At the rVV10 level, Ru substituting for Ta in TaS2 in R-3m (25% Ru) shows a mean density of states in a window of roughly ±0.4 eV centred on E_F of 0.579 states/eV per atom, a spin polarisation near the Fermi level of -10.65 %, a total spin magnetic moment of the cell of 1.696 Bohr magnetons and a largest local magnetic moment (spin contribution) of 1.145 Bohr magnetons.

At the HSE06 level, a neutral Mo vacancy (site 4 of 4) in TaWMo4P6 in P1 (36-atom cell) shows a mean density of states in a window of roughly ±0.4 eV centred on E_F of 0.327 states/eV per atom.

At the r²SCAN+SOC level, an ultrathin sheet of MgSnGe2O6 in No. 146 (layer count 2) (remark: doubtful) shows an electron affinity (EA) of 2.52 eV.

According to HSE06, the (100) surface of HfPd2Cu in Pmmn (4.5 Å film) (remark: doubtful: it includes the strain energy of another functional's geometry) has a surface formation energy of 1.49 J/m².

According to PET-OMat-S (machine-learned potential), MgPd3Au3 in No. 176 has an elastic stiffness constant C44 of 27.63 GPa, a ν_H of 0.371, an isotropic aggregate V_P of 3.650 km s⁻¹, an isotropic aggregate V_S of 1.651 km s⁻¹ and a Debye temperature from elastic constants of 216.8 K.

At the HISS level, a (110) slab of Sc5Bi4Te in No. 87 (13.2 Å thick film) shows a mean density of states in a window of roughly ±0.2 eV centred on E_F of 0.244 states/eV per atom.

According to vdW-DF-cx, neutral aluminum on the silicon site in RuRhAlSi in No. 216 (supercell size: 32 atoms, reference: pure elements) (remark: doubtful: it includes the strain energy of another functional's geometry) has an E_f of -0.94 eV.

At the r2SCAN level, Sn substituting for Al (site 6 of 6) in Al6PAsSb4 in P1 (1 in 24) (remark: doubtful) shows a substitution energy E_sub of 1.64 eV.

According to HISS, a (001) slab of Hf2CoAu in No. 11 (12.2 Å thick film) has a mean density of states in a window of roughly ±0.2 eV centred on E_F of 0.471 states/eV per atom.

According to optB88-vdW, a (11-20) slab of Ti4CuAl3 in No. 160 (4.3 Å thick film) (remark: doubtful: it includes the strain energy of another functional's geometry) has a surface formation energy of 1.74 J/m².

According to r2SCAN, the (100) surface of YCo2Ga2 in I4/mmm (4.0 Å film) (remark: doubtful) has a total magnetic moment per atom of 0.51 μ_B/atom.

According to HSE06, neutral vanadium on the molybdenum site (site 2 of 3) in V3Mo5N8 in No. 164 (supercell size: 32 atoms, reference: pure elements) (remark: doubtful: it includes the strain energy of another functional's geometry) has an E_f of -1.30 eV.

As measured, CdZn3O4 (alloy, P63mc) has a band gap of 2.46 eV (film, near-band-edge luminescence). According to HSEsol, a (100) slab of CdZn3O4 in No. 121 (9.4 Å thick film) has a calculated E_g (direct) of 1.315 eV.

According to HSEsol, Ba2CaRuO6 in No. 225 (remark: not the ground state) has a mean density of states in a window of roughly ±0.4 eV centred on E_F of 0.297 states/eV per atom, a spin polarisation near the Fermi level of 99.93 % and a largest local magnetic moment (spin contribution) of 1.244 Bohr magnetons.

At the r2SCAN level, a neutral potassium-site vacancy in K2ZnTe2 in No. 15 (simulation box of 30 atoms) shows an average outward breathing displacement of the defect's nearest neighbours of -0.001 Å and a maximum host-atom displacement Δr_max of 0.155 Å.

According to r²SCAN+rVV10, a lithium dopant on a sulfur site (site 3 of 3) in titanium trisulfide in No. 11 (substitution level 1/24) has an a of 4.983 Å, a b of 3.384 Å, a unit cell dimension c of 9.298 Å, an average bond length at the dopant site (4 nearest neighbors) of 2.529 Å and a relative change in volume per atom of 2.055 %.

According to PBEsol, a (110) slab of BaPdS2 in No. 63 (17.0 Å thick film) has an electron affinity (EA) of 3.04 eV.

According to MS2, a niobium dopant on an aluminum site in PdAl in No. 198 (substitution level 1/16) has a mean density of states in a window of roughly ±0.4 eV centred on E_F of 0.214 states/eV per atom.

According to HSE06, KTmS2 in No. 166 has a total magnetic moment per atom of 0.50 μ_B/atom.

According to PBEsol, monoclinic strontium orthosilicate has a calculated energy gap of 4.67 eV.

At the HSE06 level, a (100) slab of FePdP in No. 129 (9.0 Å thick film) shows a WF of 4.84 eV.

According to SCAN+rVV10, neutral rhodium on the gallium site in Li2RhGa in No. 216 (supercell size: 32 atoms, reference: pure elements) (remark: doubtful: the cell isn't fully relaxed) has an E_f of 1.89 eV.

At the PET-MAD-S 1.6 (machine-learned potential) level, a neutral Ag vacancy (next to 10 Ag and 2 Ir) in IrAg8 in I4/mmm (27-atom cell, Ir-rich) shows an E_f of 1.28 eV.

According to PBEsol+SOC, the (001) surface of RhCo4 in I4/mmm (8.7 Å film) has a total magnetic moment per atom of 1.51 μ_B/atom.

At the HISS level, Y3Ni2AuIn3 in No. 189 shows a calculated energy gap of 0.00 eV.

According to PBEsol, a thin (010)-oriented layer of Y2NiGe (roughly 8 angstroms thick, using the ordered phase's crystallographic axes, outermost nickel atoms replaced by iron) has a WF of 3.48 eV.

According to r2SCAN, Ba2NiPtO6 in No. 156 (remark: doubtful) has a m_h* (harmonic average over directions) of 2.436 m0, a highest Γ-point phonon frequency of the simulation cell of 633.0 cm^-1 and a formation energy referenced to the P63mc phases of BaNiO3 and BaPtO3 of 3.715 meV per atom.

At the r2SCAN level, the neutral yttrium self-interstitial in Y8C3NS4 in No. 166 (simulation box of 32 atoms) shows a maximum host-atom displacement Δr_max of 0.403 Å.

According to PBEsol+U, Ir substituting for Zr in rock-salt ZrC in Fm-3m (1 in 16) has a mean density of states in a window of roughly ±0.4 eV centred on E_F of 0.283 states/eV per atom.

According to LDA, a neutral Sr-on-In antisite in SrInBi2 in P4/mmm (32-atom cell, from the pure elements) (remark: doubtful: it includes the strain energy of another functional's geometry) has an E_f of -1.37 eV.

At the HSE06 level, a neutral P interstitial in La4SbP2Se in P2/m (32-atom cell, from the pure elements) (remark: doubtful: it includes the strain energy of another functional's geometry) shows an E_f of 1.62 eV.

At the PET-OMAD-S (machine-learned potential) level, the (11-20) surface of BaCaZn2Ge2 in P-3m1 (6.5 Å film) shows a surface formation energy of 0.89 J/m².